Calculated properties

| Compound | Symmetry | System | Method | Remark | ω_max(Γ) [cm-1] | experimental value |
|---|---|---|---|---|---|---|
| Ga3In2As4Sb | R3m, rhombohedral | - | r2SCAN | without LO-TO splitting | 258 | - |
| AsAt3 | R-3 | at 1.5 GPa | HSE06+D3 | without LO-TO splitting | 190 | - |
| hexagonal CdS | - | uniaxially strained by -1% along [11-20] | r2SCAN | without LO-TO splitting | 298 | CdS (F-43m): highest zone-centre phonon = 246 cm⁻¹ (film, 4.1 nm, 100 K, in situ resonant Raman) |
| AlB2 | P6/mmm, hexagonal | uniaxially strained by -1% along [0001] | r2SCAN | without LO-TO splitting | 1003 | unstrained AlB2 (hexagonal AlB2-type, P6/mmm): highest zone-centre phonon = 980 cm⁻¹ (Raman scattering) |
| TaCuSn | P63/mmc, hexagonal | - | HSE06 | without LO-TO splitting | 203 | - |
| Mo3Ni | Pm-3n, cubic | - | EAM (force field) | without LO-TO splitting | 357 | - |
| Cu2TeI6 | R-3, rhombohedral | - | PET-MAD-S 1.6+D3(BJ) (machine-learned potential) | without LO-TO splitting | 182 | - |
| Ge5SnS5Te | P3m1, trigonal | (0001)-plane biaxial strain: -2.4% | r2SCAN+rVV10 | doubtful: it relaxed to a cell whose proportions differ from the given one's by over 8%; without LO-TO splitting | 350 | - |